Simulation summary

SevenNet-0 (machine-learned potential) run on rhombohedral LaOF(0001) surface, 20.1 Å slab finished: γ_surf = 0.81 J m-2
PBE+U run on rock-salt EuS, sulfur-site antimony (Sb_{S}), 25% Sb substitution finished: mean density of states in a window of roughly ±0.4 eV centred on E_F = 0.594 states/eV per atom, spin polarization ratio near the Fermi energy = 85.74 %, net spin magnetic moment per cell = 27.15 Bohr magnetons, largest local magnetic moment (spin contribution) = 6.841 Bohr magnetons
PBEsol run on CdMg4ZnO6 (P1) finished: density = 4.104 g cm⁻³, mean nearest-neighbour distance = 1.986 angstrom, a = 5.757 angstrom, b = 5.759 angstrom, c = 6.183 angstrom, mean nearest-neighbour (NN) distance of zinc for a coordination number of 4 = 2.003 angstrom
PBEsol run on Al1 As2 In1(10-10) surface (P-3m1), 13.3 Å slab finished: γ_surf = 0.65 J m-2
PBE run on Au1 Sb2 Sn2(100) surface (Aea2), 13.1 Å slab (remark: doubtful: it includes the strain energy of another functional's geometry) finished: γ_surf = 0.24 J m-2
PBE run on O3 Te1(11-20) surface (R-3c), 10.1 Å slab finished: EA = 8.33 eV
PBEsol run on Co1 Rh1 (C2/m) finished: net spin moment = 1.07 μB/atom
revPBE+D3(BJ) run on Al1 In4 P3 Sb2(010) surface (Cm), 6.4 Å slab finished: ionization potential = 4.97 eV
HSE06 run on Al1 As3 Ga1 In1(11-20) surface (P3m1), 4.2 Å slab finished: EA = 3.34 eV
PBEsol run on Ca3La3Pb2 (R-3m) finished: volume per atom = 31.3 Å^3/atom
HSE06@PBE run on C1 Li1 Na1 O3 (C2/m) finished: calculated bandgap energy = 6.00 eV
HSE06@PBE run on Bi2 Pb2 Te5(010) surface (Cm), 9.5 Å slab (remark: doubtful: the step to a band edge, which was taken from another method's bands, may not hold here) finished: ionization potential = 5.23 eV
PBEsol run on O9 Pb3 Ti2 Zr1 (Pm), titanium-site hafnium (Hf_{Ti}) (5-fold site), site fraction 1/4 (remark: doubtful) finished: substitutional energy = -1.17 eV
WC run on Al9 Nb1 Ta2(100) surface (C2/m), 4.2 Å slab finished: mean density of states in a window of roughly ±0.2 eV centred on E_F = 1.117 states/eV per atom
LDA run on Li2 Y1 (Fd-3m), neutral antisite lithium on the yttrium sublattice (Li_{Y}), 24-atom supercell finished: mean outward displacement of first-shell atoms from the defect site = 0.002 angstrom, largest displacement of a host atom = 0.086 angstrom
PBEsol run on AlCu (P21/m), (010) surface, 4.1 Å film finished: γ_surf = 1.55 J m-2
PBEsol run on R-Nb2O5(100) surface, 6.4 Å slab finished: ionization potential = 5.84 eV [experimental value: Nb2O5 (phase not stated): ionisation energy 7.79 eV]
rVV10 run on Mo1 Te4 W1 (Pmma) finished: volume per atom = 26.6 Å^3/atom
LDA run on ScCu2AlO4 (P-3m1), (11-20) surface, 6.0 Å film finished: calculated bandgap energy = 1.83 eV
PBE run on Li1 Zn5 (P-62m) finished: volume per atom = 14.6 Å^3/atom
PBEsol run on Al1 As2 Ga2 P1 (I-4m2) finished: a = 3.952 angstrom, c = 16.80 angstrom
PBE run on Ir1 Pt1 Si2(100) surface (Pmn2_1), 7.1 Å slab finished: mean density of states in a window of roughly ±0.4 eV centred on E_F = 0.441 states/eV per atom
optB88-vdW run on orthorhombic MgSiN2 (Pna21) finished: calculated bandgap energy = 4.17 eV [experimental value: band gap 5.6 eV (wurtzite-type superstructure, orthorhombic, powder, X-ray absorption and emission spectroscopy)]
LDA run on cubic VC, carbon-site boron (B_{C}), site fraction 1/16 finished: substitutional energy = 0.21 eV